First-principles data

AgAlO2 (P63/mmc) / SCAN / calculated bandgap energy 1.92 eV [experimental value: AgAlO2 (β, cristobalite type): band gap 2.95 eV]
GaAlN2 (Pm), +1.5% equibiaxial strain in (100), other strain components zero / HSE06@PBE / calculated bandgap energy 2.79 eV
Li2SnF6 (P-31m) / DFT-PBEsol / calculated bandgap energy 4.71 eV
Zr2S3Te (P3m1), (0001)-plane biaxial strain: +3% / PBE+rVV10L / calculated bandgap energy 0.00 eV
Ba2OTe (P3m1) / PBE+D3(BJ) / calculated bandgap energy 1.21 eV [experimental value: Ba2OTe (P4/nmm): optical gap 3.0 eV (approximate value)]
InCrO3 (R3c) / DFT-HSE06 / calculated bandgap energy 3.42 eV
YNbO4 (P21), (100)-plane biaxial strain: -0.8% / DFT-PBEsol / calculated bandgap energy 2.52 eV [experimental value: unstrained YNbO4 (monoclinic fergusonite, C2/c): band gap 4.56 eV (powder, 300 K, diffuse reflectance)]
Ru3SiGe4 (P3m1), -2.25% biaxial strain in the (0001) plane, other dimensions held / PBE+SOC / calculated bandgap energy 0.00 eV